DFT results

Q: What does GGA-PBEsol give for PtCuAl4 (space group Cmmm) (at 12 GPa)?
A: The cell volume per atom is 15.3 Å³ per atom.

Experiment gives unstrained SrS (Fm-3m) a volume of 27.14 Å³/atom (diffraction).
Q: What does PBE+D3 give for rock-salt strontium sulphide (space group Fm-3m) (ε_biax = +1.2% in the (110) plane)?
A: The cell volume per atom is 28.1 Å³ per atom.

Q: What does GGA-PBEsol give for SnSi2C3 (space group I-4m2) (ε_biax = +1.2% in the (001) plane)?
A: The cell volume per atom is 12.2 Å³ per atom.

Task: estimate the GGA-PBE result for In2AlP2Sb (space group I-4m2).
Answer: cell volume per atom 27.2 Å³ per atom

Task: estimate the revPBE+D3(BJ) result for Mg3ZnO4 (space group P4/mmm) (-1.5% uniaxial strain along [001]).
Answer: cell volume per atom 9.4 Å³ per atom

Task: estimate the SevenNet-0 (machine-learned potential) result for AgGa3 (space group P63/mmc).
Answer: cell volume per atom 18.6 Å³ per atom

Q: What does GGA-PBEsol give for AgBiO2 (space group R-3m)?
A: The cell volume per atom is 18.1 Å³ per atom.

Q: What does GGA-PBEsol give for Hg6S5Se (space group P3m1)?
A: The cell volume per atom is 26.1 Å³ per atom.